{"formula": "EuPdZn₂In₂", "sg": "Cmcm, orthorhombic", "xc": "PBE+U", "maximum site-projected spin moment [μ_B]": 6.740}
{"formula": "KCrF₃ (potassium chromium trifluoride)", "sg": "C2/m, monoclinic", "case": "(001) in-plane biaxial strain of -0.8%", "xc": "DFT (PBE)", "maximum site-projected spin moment [μ_B]": 3.702, "strain-induced change in total energy [meV per atom]": 0.734, "mean biaxial stress (tension positive) [GPa]": -0.730, "expt.": "unstrained KCrF3 (monoclinic perovskite (I112/m), C2/m): ordered moment 3.34 μB (for Cr, 10 K, neutron powder diffraction)"}
{"formula": "Li₂FeO₃", "sg": "Cmc2₁, orthorhombic", "xc": "DFT (PBEsol)", "maximum site-projected spin moment [μ_B]": 2.650}
{"formula": "MnPS₃ (manganese phosphorus trisulfide)", "sg": "C2/m, monoclinic", "case": "uniaxially strained by -4.5% along [100]", "xc": "mBJ", "maximum site-projected spin moment [μ_B]": 4.331, "expt.": "unstrained MnPS3 (C2/m): ordered moment 4.43 μB (for Mn, by neutron diffraction)"}
{"formula": "CaNiSi2O6", "sg": "C2/c", "case": "-1% uniaxial strain along [001]", "xc": "DFT (PBE)", "maximum site-projected spin moment [μ_B]": 1.621, "strain-induced change in total energy [meV per atom]": 0.634, "axial stress under uniaxial loading (tensile positive) [GPa]": -1.556}
{"formula": "MnCoSb", "sg": "F-43m", "xc": "DFT (PBE)", "maximum site-projected spin moment [μ_B]": 3.460}
{"formula": "V₄FeSiC₂", "sg": "I4/mcm, tetragonal", "xc": "DFT (PBE)", "maximum site-projected spin moment [μ_B]": 1.620}
{"formula": "MgCoO2", "sg": "Pmmm", "case": "+2% biaxial strain in the (100) plane", "xc": "AM05", "maximum site-projected spin moment [μ_B]": 2.289}
{"formula": "Zn₂NiO₃", "sg": "P-3m1, trigonal", "case": "(0001) in-plane biaxial strain of -2%", "xc": "DFT (PBE)", "maximum site-projected spin moment [μ_B]": 1.530, "strain-induced change in total energy [meV per atom]": 7.193, "mean biaxial stress (tension positive) [GPa]": -5.940}
{"formula": "K₂MnFeF₆", "sg": "P2₁/m, monoclinic", "xc": "r2SCAN meta-GGA", "maximum site-projected spin moment [μ_B]": 4.580}
{"formula": "PtNi₄Cu₅", "sg": "P4/mmm, tetragonal", "xc": "r2SCAN meta-GGA", "maximum site-projected spin moment [μ_B]": 0.367}
{"formula": "CdMnO₂", "sg": "R-3m, rhombohedral", "case": "(0001) in-plane biaxial strain of +0.75%", "xc": "revPBE", "remark": "not the ground state", "maximum site-projected spin moment [μ_B]": 4.378}
{"formula": "BiFe₂AlO₆", "sg": "R3, rhombohedral", "case": "+3.6% shear, axes [1-100] and [0001]", "xc": "PBEsol+U", "maximum site-projected spin moment [μ_B]": 4.277}
{"formula": "Mn₃CoNi₄", "sg": "Cmmm, orthorhombic", "case": "(001) in-plane biaxial strain of +1.6%", "xc": "DFT (PBE)", "maximum site-projected spin moment [μ_B]": 3.444, "mean biaxial stress (tension positive) [GPa]": 4.723}
{"formula": "FeCl₂ (ferrous chloride)", "sg": "C2/m, monoclinic", "case": "same cell size and shape as MnCl₂", "xc": "PBE+D2", "maximum site-projected spin moment [μ_B]": 3.464, "expt.": "unstrained FeCl2 (hexagonal, R-3m): ordered moment 4.4 μB (for Fe, neutron diffraction)"}
{"formula": "MoV₃O₈", "sg": "C2/m, monoclinic", "case": "(001) in-plane biaxial strain of -1.5%", "xc": "HSE06 hybrid DFT", "maximum site-projected spin moment [μ_B]": 1.335}